Calculated properties

DFT (PBEsol) gives triclinic copper(II) metavanadate (space group No. 2) a longest distance from V to its first shell of neighbours of 1.985 Å.
In the lab, unstrained FeCo2Ga (Fm-3m) shows a volume of 11.80 Å³/atom (diffraction). SevenNet-0 (machine-learned potential) predicts that orthorhombic FeCo2Ga (space group No. 65) (under biaxial strain of +2% in the (001) plane) has a volume of 11.8 Å³ per atom.